Simulation summary

Calculations on niobium phosphide (space group P6$_3$/mmc) (starting from the wurtzite structure) with revPBE (remark: doubtful) yield an average DOS within approximately ±0.2 eV of the Fermi level of 0.521 states/eV per atom and a Fermi-surface average of v$_F$ of 4.201 10⁵ m/s.

Calculations on Mg2Pb (space group Fm-3m) (+1.5% uniaxial strain along [001]) with PBE yield a calculated VBM–CBM gap of 0.00 eV.

With revTPSS, we obtain for scandium monotelluride (space group P6$_3$/mmc) (remark: doubtful: it includes the strain energy of another functional's geometry) a formation energy of -1.24 eV per atom.

With EAM (force field), we obtain for MoCo$_2$ (space group P6$_3$/mmc) an elastic constant C$_{44}$ of 44.58 GPa, a Poisson's ratio (Voigt–Reuss–Hill average) of 0.347, an aggregate compressional wave velocity V$_P$ of 5.281 km s⁻¹, a S-wave velocity of the polycrystalline material of 2.558 km s⁻¹ and a Debye temperature (elastic) of 363.8 K.

With PBE+D3(BJ), we obtain for Bi3SbSeTe5 (space group Pm) a distance from tellurium to the closest atom in its first coordination shell of 2.995 Å and a longest Te bond length in the first coordination shell of 3.294 Å.

Calculations on Ga$_3$PAs$_2$ (space group P3m1) (33% unlike-species pairs, P3m1 ordering) with HSE06@PBE yield a calculated lowest direct bandgap of 1.448 eV.

With PBEsol, we obtain for chalcopyrite copper aluminum ditelluride a harmonic mean of the directional hole effective masses of 0.228 m_0.

With CHGNet 0.3.0 (machine-learned potential), we obtain for yttrium phosphide (space group Fm$\bar{3}$m) a volume per atom of 22.9 Å3/atom. When it is measured, the volume is 22.69 Å³/atom (diffraction).

With PBEsol, we obtain for Nb$_3$HfO$_8$ (space group C222) (at the lattice parameters of Nb$_3$VO$_8$) a calculated VBM–CBM gap of 0.00 eV.

Calculations on AlSb (space group Cmcm) (+1.5% uniaxial strain along [010]) with r2SCAN+D3(BJ)+SOC (remark: doubtful: it relaxed to a cell whose proportions differ from the given one's by over 8%) yield an average DOS within approximately ±0.2 eV of the Fermi level of 0.383 states/eV per atom, an energy relative to the unstrained structure of 0.293 meV per atom and a σ (uniaxial, tension positive) of 0.450 GPa.

With rev-vdW-DF2, we obtain for Sn$_2$SbS$_2$I$_3$ (space group Cmc2$_1$) a volume per atom of 31.9 Å3/atom.

Calculations on CaZnTe$_2$Se$_8$ (space group I$\bar{4}$) (at p = 4 GPa) with PBEsol yield an a of 6.099 Å, a c lattice constant of 15.34 Å, a mass density of 5.775 g cm⁻³, a nearest-neighbor distance averaged over all atoms of 2.574 Å and a mean Zn-site bond distance (CN = 8) of 2.761 Å.

Calculations on W$_6$PtAg (space group Pm$\bar{3}$) with EAM (force field) yield a frequency of the lowest Γ-point optical mode (negative values denote imaginary frequencies) of 105.3 1/cm.

With PBE, we obtain for ZrSnO$_4$ (space group P$\bar{4}$m2) (remark: without LO-TO splitting) a maximum zone-center phonon frequency (no LO-TO splitting) of 646 1/cm.

With r2SCAN, we obtain for actinium bromide (space group P6$_3$/m) an a of 8.187 Å, a c lattice constant of 4.723 Å, a mass density of 5.655 g cm⁻³ and a nearest-neighbor distance averaged over all atoms of 3.208 Å. When it is measured, a = 8.07, c = 4.69 Å (Y(OH)3 type) and the density is 5.85 g/cm³ (printed as specific gravity).

With vdW-DF-C09, we obtain for 3C-gallium phosphide (remark: without LO-TO splitting) a maximum zone-center phonon frequency (no LO-TO splitting) of 357 1/cm. In experiments on it, the highest zone-centre phonon is 365 cm⁻¹ (zincblende, quoted experimental phonon frequency).